Task: estimate the MACE-MPA-0 (machine-learned potential) result for wolfram (W).
Answer: bulk modulus B 368 GPa
Experiment gives it a bulk modulus of 323.2 GPa (300 K).

Task: estimate the DFT-HSE06 result for NiAs2O6 (space group P-31m).
Answer: magnetic moment per atom 0.22 μB per atom

Q: What does DFT-PBEsol give for trigonal lanthanum lutetium oxide (LaLuO₃) (space group P3̄m1, #164)?
A: The bulk modulus B is 144 GPa.

Q: What does DFT-PBE give for rhombohedral C₃Sn (space group R3m, #160)?
A: The cell volume per atom is 11.1 Å3/atom.

Q: What does HSE06+D3(BJ)-ATM give for orthorhombic MgZn₂Te₃ (space group Imm2, #44)?
A: The calculated min. direct gap is 2.513 eV.

Q: What does PET-OMat-S (machine-learned potential) give for GeBi2SeTe3 (space group Imm2)?
A: The min. optical phonon freq. at Γ (imag. as negative) is -67.55 cm-1.

Q: What does DFT (LDA) give for Pb4C3Ge (space group P-4m2) (at 6 GPa)?
A: The cell volume per atom is 18.6 Å3/atom.

Task: estimate the DFT (LDA) result for rhombohedral Ti₃VO₆ (space group R3, #146).
Answer: largest on-site spin moment 1.181 μB

Q: What does DFT-PBEsol give for tetragonal Sr₂TiSnO₆ (space group P4/mmm, #123) (remark: doubtful)?
A: The hole effective mass m_h* harmonically averaged over directions is 1.104 m₀.

Q: What does DFT-PBE give for hexagonal NaBiO₂ (space group P6₃/mmc, #194)?
A: The calculated density is 5.632 g/cc, the mean nearest-neighbour (NN) spacing is 2.216 angstrom, the a is 3.662 angstrom, the lattice constant c is 13.40 angstrom and the shortest distance between bismuth and a neighbouring atom is 2.435 angstrom.

Task: estimate the SevenNet-0 (machine-learned potential) result for orthorhombic In₃B₅C (space group Amm2, #38) (remark: doubtful: it relaxed to a cell whose proportions differ from the given one's by over 8%).
Answer: cell volume per atom 12.4 Å3/atom

Q: What does r²SCAN+D3(BJ) give for SnPtS4 (space group P3m1)?
A: The a is 3.594 angstrom, the lattice constant c is 11.28 angstrom, the calculated density is 5.817 g/cc and the mean nearest-neighbour (NN) spacing is 2.474 angstrom.

Task: estimate the DFT-PBE result for tetragonal Ti₂NbW₃Al₁₀ (space group P4mm, #99) ((110) biaxial strain, ε = +3%).
Answer: electronic density of states near the Fermi level (within about 0.4 eV) 0.521 states/eV per atom

Q: What does MACE-MPA-0 (machine-learned potential) give for ZnHgSeTe (space group P3m1)?
A: The c44 is 13.50 GPa, the Hill-averaged Poisson ratio is 0.340, the isotropic aggregate V_P is 3.067 km s⁻¹, the polycrystalline shear wave velocity is 1.509 km s⁻¹ and the θ_D^el is 162.0 K.

Q: What does DFT-PBEsol give for alpha-caesium chloride?
A: The average high-frequency dielectric constant is 2.974.
When it is measured, the electronic permittivity is 2.6 (square of refractive index).

Task: estimate the DFT-PBE result for rhombohedral CdInAlO₄ (space group R3m, #160) (10 GPa).
Answer: cell volume per atom 12.0 Å3/atom

Task: estimate the DFT (LDA) result for ScLaLuAlO6 (space group R3).
Answer: cell volume per atom 11.4 Å3/atom

Task: estimate the DFT-PBEsol result for gallium(III) antimonide (GaSb) (ε_[111] = +1.5%, uniaxial).
Answer: E_strain 1.668 meV per atom and uniaxial stress (+ tensile, − compressive) 1.361 GPa

Q: What does rev-vdW-DF2 give for rock-salt caesium fluoride ((001) biaxial strain, ε = +3%)?
A: The E_strain is 7.994 meV per atom and the mean biaxial stress (tension positive) is 1.415 GPa.

Q: What does DFT-PBE give for copper (Cu)?
A: The c44 is 79.75 GPa, the Hill-averaged Poisson ratio is 0.338, the isotropic aggregate V_P is 4.885 km s⁻¹, the polycrystalline shear wave velocity is 2.415 km s⁻¹ and the θ_D^el is 353.1 K.
Experiment gives Cu (Fm-3m) a C44 of 75.4 GPa (single crystal, 298 K, adiabatic), a Poisson's ratio of 0.33 (fcc, approximate), a longitudinal speed of sound of 5 km/s (298 K), a transverse speed of sound of 2300 m/s, or 2.3 km/s (fcc) and a Debye temperature of 315 K (fcc).

Task: estimate the PET-OMat-S (machine-learned potential) result for monoclinic HfZrRuN₃ (space group P2₁/m, #11).
Answer: bulk modulus B 232 GPa

Q: What does MACE-MPA-0 (machine-learned potential) give for thortveitite-type Cd2As2O7 (space group C2/m)?
A: The cell volume per atom is 14.5 Å3/atom.
In experiments on Cd2As2O7 (C2/m), the volume is 13.55 Å³/atom (293 K, diffraction).

Task: estimate the DFT-PBE result for a two-dimensional (2D) nanosheet of ScSbSeTe₂ (remark: doubtful).
Answer: conduction band minimum below the vacuum level 4.97 eV

Q: What does DFT-PBE give for Si2CSn (space group Pmm2) (at 12 GPa)?
A: The electronic density of states near the Fermi level (within about 0.2 eV) is 0.236 states/eV per atom and the avg. Fermi velocity v_F is 8.672 10⁵ m/s.

Q: What does rSCAN give for trigonal HgSiNP (space group P3m1, #156)?
A: The cell volume per atom is 17.3 Å3/atom.

Task: estimate the DFT-PBE result for a two-dimensional (2D) nanosheet of BiTaSe₄.
Answer: WF 5.51 eV

Task: estimate the SevenNet-l3i5 (machine-learned potential) result for tetragonal Sr₂RuTaO₆ (space group P4/mmm, #123).
Answer: cell volume per atom 13.1 Å3/atom

Q: What does MS2 give for hexagonal PtAu (space group P6̄m2, #187) (ε_[0001] = -1%, uniaxial)?
A: The cell volume per atom is 15.8 Å3/atom.

Task: estimate the SevenNet-0+D3(BJ) (machine-learned potential) result for orthorhombic Sr₂ZrHfO₆ (space group Pmm2, #25).
Answer: E_form -3.40 eV/atom

Task: estimate the DFT-PBEsol result for rock-salt zirconium mononitride (space group Fm3̄m, #225) (remark: without LO-TO splitting).
Answer: maximum zone-center phonon frequency (no LO-TO splitting) 496 cm-1

Task: estimate the DFT-PBE result for tetragonal GeWO₅ (space group I4mm, #107) (2 GPa).
Answer: relative change in volume ΔV/V_0 -1.525 %

Q: What does GW (G0W0 from PBEsol) give for orthorhombic Ga₄AlAs₄Sb (space group Imm2, #44) (ε_[001] = -3.6%, uniaxial)?
A: The calculated E_gap is 0.74 eV.